Crystal  Symmetry  Functional  Remark  V/N [A^3/atom]  measured
InLaCa₂Se₂S₂  P2/m  SCAN  -  27.0  -
NbTa₂Ge₂  P4/mbm  r2SCAN  -  16.6  -
Co₃PtIr₂  P4/mmm  r2SCAN  doubtful  13.2  -
CuYSi  P6₃/mmc  r2SCAN+D3(BJ)-ATM  -  18.4  volume = 18.49 Å³/atom (diffraction)